According to DFT-PBEsol, Ti<sub>2</sub>S<sub>3</sub> in R-3 has a V/N of 16.9 Å³ per atom.
At the DFT-r2SCAN level, BaLa<sub>2</sub>Nb<sub>2</sub>O<sub>9</sub> in I4/mmm (+0.5% uniaxial strain along [100]) shows a V/N of 14.2 Å³ per atom.
According to PET-OMAD-S (machine-learned potential), chalcopyrite CuGaTe2 in I-42d has a V/N of 26.9 Å³ per atom.
At the GFN1-xTB (tight binding) level, B<sub>4</sub>P<sub>2</sub>NSb in P3m1 shows a V/N of 11.8 Å³ per atom.
According to DFT-PBEsol, Pt<sub>10</sub>NiPd in Cm has a V/N of 14.8 Å³ per atom.
According to rVV10, C<sub>25</sub>H<sub>23</sub>NSe in C2 has a V/N of 9.4 Å³ per atom.
At the MACE-MPA-0+D3(BJ) (machine-learned potential) level, SrBa<sub>3</sub>Ti<sub>4</sub>O<sub>12</sub> in Amm2 shows a V/N of 12.8 Å³ per atom.
According to MACE-MPA-0 (machine-learned potential), Ti<sub>4</sub>W<sub>5</sub> in I4/mmm has a V/N of 16.3 Å³ per atom.
According to PET-OMat-S (machine-learned potential), HfZrSiSe<sub>6</sub> in P3m1 has a V/N of 21.6 Å³ per atom.
At the DFT-PBEsol level, Co<sub>3</sub>PdTe<sub>8</sub> in C2/m (+1.6% uniaxial strain along [010]) shows a V/N of 22.3 Å³ per atom.
At the SevenNet-0 (machine-learned potential) level, BaCu<sub>2</sub>O<sub>2</sub> in I4<sub>1</sub>/amd (+1% uniaxial strain along [100]) shows a V/N of 17.1 Å³ per atom. Measurements on unstrained BaCu2O2 (I41/amd) find a volume of 16.48 Å³/atom (diffraction).
At the DFT-PBEsol level, scheelite-type BaMoO4 in I41/a shows a V/N of 16.3 Å³ per atom. Experiment gives it a volume of 16.67 Å³/atom (298 K, diffraction).